Computed values

## Ti₃AgS₃ in P6₃/mmc
PET-MAD-S 1.6 (machine-learned potential) results
volume per atom: 19.7 A^3/atom

## PbCd₃S₄ in R3m
optB88-vdW results
volume per atom: 28.6 A^3/atom

## GaBNP in P-6m2, -1.2% (0001) biaxial strain
RPBE+D3 results
volume per atom: 15.1 A^3/atom

## KTlTeF₆ in P4₂/mmc, external pressure of 3 GPa
DFT-LDA results
volume per atom: 14.9 A^3/atom

## Si₃C₂ in Imm2
GFN1-xTB (tight binding) results
volume per atom: 13.5 A^3/atom

## NaInO₂ in R-3m
LDA+U results
volume per atom: 14.7 A^3/atom

## Mn₂FeTe₃ in R-3c, +1.5% (0001) biaxial strain
PET-OMat-S (machine-learned potential) results
volume per atom: 22.1 A^3/atom

## ZrTiO4 in I-4m2, +1% biaxial strain in the (001) plane
rigid-ion Morse (force field) results
volume per atom: 13.1 A^3/atom

## Ni₂Pt₃PdSi₃ in Amm2
GGA-PBEsol results
volume per atom: 13.4 A^3/atom

## thortveitite-type In₂Si₂O₇, +1% (001) biaxial strain
GGA-PBEsol results
volume per atom: 12.2 A^3/atom
observed: unstrained In2Si2O7 (C2/m): volume 11.89 Å³/atom (300 K, diffraction)

## Co₂Pt₃Si₁₀ in I4/mmm, -2.4% (001) biaxial strain
r2SCAN meta-GGA results
volume per atom: 14.2 A^3/atom

## NbMo₂N₃ in P-6m2
PET-OMat-S (machine-learned potential) results
volume per atom: 10.4 A^3/atom

## MgCr₄S₈ in R3m
GGA-PBE results
volume per atom: 18.3 A^3/atom

## WReS₂Te₂ in P-6m2, external pressure of 1 GPa
rev-vdW-DF2 results
volume per atom: 21.2 A^3/atom

## GaBP₂ in P3m1, -1.6% (0001) biaxial strain
PET-OMat-S (machine-learned potential) results
volume per atom: 15.6 A^3/atom

## ordered Hf₀.₂₅Zr₀.₇₅N in Cmmm, +0.8% (010) biaxial strain
GGA-PBE results
volume per atom: 12.2 A^3/atom

## Ta₂Nb₄AsP₅ in Cm
TPSS results
volume per atom: 16.1 A^3/atom

## Ag3Sn in Fm-3m
GGA-PBEsol results
volume per atom: 18.3 A^3/atom
observed: Ag3Sn (Pmmn): volume 18.49 Å³/atom (diffraction)

## BaTi₂HfO₆ in R32, external pressure of 6 GPa
PET-OMat-S (machine-learned potential) results
volume per atom: 12.1 A^3/atom

## CaY₂CrO₆ in R-3, external pressure of 12 GPa
GGA-PBEsol results
volume per atom: 11.4 A^3/atom

## Ga₄Sn₃Pb in I-42m
GGA-PBEsol results
volume per atom: 23.2 A^3/atom

## ordered Mg₀.₅Zn₀.₅Se in R3m, +0.75% (0001) biaxial strain
PET-MAD-S 1.6 (machine-learned potential) results
volume per atom: 24.7 A^3/atom

## ZnPb₂SiO₅ in P3m1
rev-vdW-DF2 results
volume per atom: 14.4 A^3/atom

## BaTiO3 in Amm2, +3% biaxial strain in the (001) plane
DFT-LDA results
volume per atom: 12.9 A^3/atom
observed: unstrained BaTiO3 (Amm2): volume 12.85 Å³/atom (diffraction)

## ordered AlP₀.₄As₀.₆ in R3m, +0.5% (0001) biaxial strain
PET-OMat-S (machine-learned potential) results
volume per atom: 22.6 A^3/atom

## ordered Al₀.₅In₁.₅O₃ in R3, -1% (10-10) biaxial strain
PET-OMAD-S (machine-learned potential) results
volume per atom: 11.4 A^3/atom

## PbSrHf₂O₆ in Fm-3m
r2SCAN meta-GGA results
volume per atom: 13.9 A^3/atom

## GePb2C3 in P3m1
rev-vdW-DF2 results
volume per atom: 16.5 A^3/atom

## ordered WS₁.₅Se₀.₅ in P3m1, +3% axial strain in the [11-20] direction
PBE+D3(BJ) results
volume per atom: 18.3 A^3/atom

## D022 TaAl3 in I4/mmm, -1% uniaxial strain along [001]
EAM (force field) results
volume per atom: 16.8 A^3/atom
observed: unstrained TaAl3 (I4/mmm): volume 15.75 Å³/atom (293 K, diffraction)

## wurtzite GaSb in P6₃mc
GGA-PBEsol results
volume per atom: 28.5 A^3/atom

## ordered AlP₀.₅As₀.₅ in R3m, -3.6% (11-20) biaxial strain
PET-OMAD-S+D3(BJ) (machine-learned potential) results
volume per atom: 20.1 A^3/atom